Computed values

## orthorhombic CdMg3O4 (Amm2)
MACE-MPA-0+D3(BJ) (machine-learned potential) results
volume per atom: 14 Å3/atom

## wurtzite GeC (P63mc)
DFT (r2SCAN) results
volume per atom: 12 Å3/atom

## orthorhombic BeCdO2 (Pmn21)
DFT (LDA) results
volume per atom: 10 Å3/atom

## D0a MoNi3
DFT (PBE) results
volume per atom: 12 Å3/atom
lab value: volume = 11.90 Å³/atom (diffraction)

## tetragonal Ac4O4Br3Cl (I4mm)
MACE-MPA-0+D3(BJ) (machine-learned potential) results
volume per atom: 22 Å3/atom

## cubic Li3NbS4 (P-43m)
DFT (PBE) results
volume per atom: 29 Å3/atom

## Ni2B (I4/mcm)
DFT (PBE) results
volume per atom: 9 Å3/atom
lab value: volume = 8.82 Å³/atom (diffraction)

## orthorhombic Ga2AlPAs2 (Imm2)
PBEsol+D3(BJ) results
volume per atom: 22 Å3/atom